Computed values

ordered InSe0.75S0.25 (P3m1, No. 156); DFT (r2SCAN); theoretical bandgap 0.94 eV
InAlN2 (P3m1); DFT (PBEsol); CBM effective mass 0.15 m_0
Ga3Al3P2As4 (P3m1), +3.38% shear strain between [1-100] and [0001]; DFT (PBEsol); directional harmonic mean hole mass ⟨1/m_h*⟩⁻¹ 0.204 m_0; ΔE vs. the undeformed cell 2.676 meV atom⁻¹; shearing stress 1.156 GPa
niobium molybdenum sulfide NbMoS4 (P-6m2, No. 187); PBE+D3(BJ); crystallographic density D_x 4.895 g cm⁻³; mean NN distance 2.431 angstrom; a-axis length 3.224 angstrom; cell length c 11.95 angstrom; mean distance between the molybdenum site and the 6 closest atoms 2.414 angstrom
antiperovskite CdCNi3 (Pm-3m, No. 221); DFT (LDA); density of states within about 0.2 eV of the Fermi energy 0.796 states/eV per atom
AlGaP2Se8 (C2, No. 5); DFT (r2SCAN); directional harmonic mean hole mass ⟨1/m_h*⟩⁻¹ 0.618 m_0
strontium titanium chromium oxide Sr2TiCrO6 (P4/mmm, No. 123), (001) in-plane biaxial strain of -2.25%; RPBE; density of states within about 0.2 eV of the Fermi energy 0.275 states/eV per atom; spin polarization around the Fermi energy 99.45 %; maximum local spin moment 1.815 Bohr magnetons
ordered WS1.5Se0.5 (P3m1, No. 156), (0001) in-plane biaxial strain of +1.2%; DFT (LDA); theoretical bandgap 0.71 eV
intermetallic CoAg3 (P-6m2, No. 187), (0001) in-plane biaxial strain of +1%; DFT (PBE); net magnetization 0.45 μ_B/atom
HfZrGe2O8 (I-4, No. 82), (001) in-plane biaxial strain of +0.75%; DFT (PBEsol); atomic volume 10.4 A^3/atom
4H-SiC (P63mc), +2% uniaxial strain along [0001]; DFT (r2SCAN); directional harmonic mean hole mass ⟨1/m_h*⟩⁻¹ 0.667 m_0; ΔE vs. the undeformed cell 7.086 meV atom⁻¹; uniaxial stress σ (positive in tension) 10.87 GPa [experimental value: unstrained SiC (4H, P63mc): hole mass = 1 m_e (density-of-states)]
scandium niobium selenide ScNbSe6, free-standing 2D crystal, at the lattice parameters of LuNbSe6; DFT (PBEsol); mean NN distance 2.555 angstrom; height difference Δz between the highest and lowest atoms 6.428 angstrom; mean distance between the scandium site and the 8 closest atoms 2.757 angstrom
Ho2O2S (P-3m1, No. 164); DFT (LDA); net magnetization 1.60 μ_B/atom
alpha-MnTe (P63/mmc), -3% uniaxial strain along [0001]; DFT (r2SCAN); maximum local spin moment 4.231 Bohr magnetons [experimental value: unstrained MnTe (NiAs type, P63/mmc): ordered moment = 5 μB (for Mn)]
ordered In0.5Al1.5O3 (Cm, No. 8), (010) in-plane biaxial strain of +1.6%; DFT (r2SCAN); ΔE vs. the undeformed cell 5.939 meV atom⁻¹; mean biaxial stress (tension positive) 5.861 GPa
NbO2 (C2/m), +1.5% biaxial strain in the (001) plane; WC (remark: doubtful: the average over energy may be far from the value at the Fermi level itself, and can even change the other way); density of states within about 0.4 eV of the Fermi energy 0.333 states/eV per atom
manganese arsenide MnAs (P63/mmc, No. 194); MACE-MPA-0 (machine-learned potential); atomic volume 16.5 A^3/atom [experimental value: MnAs (Pnma): volume = 16.73 Å³/atom (diffraction)]
Sr2ZrSnO6 (P4/mmm); WC; theoretical minimum vertical band gap 2.609 eV
NiBNP (P-6m2, No. 187), (0001) in-plane biaxial strain of +1.2%; DFT (LDA); density of states within about 0.2 eV of the Fermi energy 0.546 states/eV per atom; ΔE vs. the undeformed cell 6.914 meV atom⁻¹; mean biaxial stress (tension positive) 7.145 GPa
orthorhombic CrVO4 (Cmcm); SCAN (remark: not the ground state; doubtful); directional harmonic mean hole mass ⟨1/m_h*⟩⁻¹ 2.151 m_0
calcium titanium tin oxide Ca2TiSnO6 (P4mm, No. 99), at the lattice parameters of Pb2TiSnO6; PBEsol+U; theoretical minimum vertical band gap 2.530 eV
SrY2Si2 (P4mm), +1% uniaxial strain along [001]; SevenNet-0 (machine-learned potential) (remark: doubtful: it relaxed to a cell whose proportions differ from the given one's by over 8%); atomic volume 36.3 A^3/atom
manganese nickel arsenide MnNiAs (Pmm2, No. 25); DFT (PBEsol); density of states within about 0.2 eV of the Fermi energy 0.537 states/eV per atom; spin polarization around the Fermi energy -45.59 %; maximum local spin moment 2.919 Bohr magnetons
intermetallic FePtNi6 (Fm-3m, No. 225), uniaxially strained by -4.5% along [111]; EAM (force field); atomic volume 10.9 A^3/atom
lanthanum rhenium oxide La2ReO5 (I4/m, No. 87), uniaxially strained by -0.5% along [110]; DFT (PBEsol); ΔE vs. the undeformed cell 0.207 meV atom⁻¹; uniaxial stress σ (positive in tension) -0.742 GPa
intermetallic Pd3Cu (Cmmm, No. 65), biaxially strained by +1.6% in the (001) plane, cell otherwise fixed; DFT (PBEsol) (remark: doubtful); ΔE vs. the undeformed cell 9.125 meV atom⁻¹
CsCuCl3 (Pm-3m); DFT (PBE); density of states within about 0.2 eV of the Fermi energy 0.359 states/eV per atom
copper tin oxide CuSnO2 (Imma, No. 74); DFT (LDA); net magnetization 0.00 μ_B/atom
CsAlSeTe (Fmmm, No. 69), uniaxially strained by +3% along [010]; DFT (PBE); longest Cs bond length in the first coordination shell 3.913 angstrom; mean lateral strain ε_lat -0.674 %
platinum palladium silicide PtPdSi (F-43m, No. 216); DFT (r2SCAN) (remark: doubtful: it includes the strain energy of another functional's geometry); ΔE_f 0.03 eV atom⁻¹
NaReO4 (I41/amd); vdW-DF; CBM effective mass 3.14 m_0
barium strontium titanium oxide Ba2SrTi3O9 (Cmmm, No. 65), uniaxially strained by -1.2% along [100]; AM05 (remark: doubtful); directional harmonic mean hole mass ⟨1/m_h*⟩⁻¹ 1.107 m_0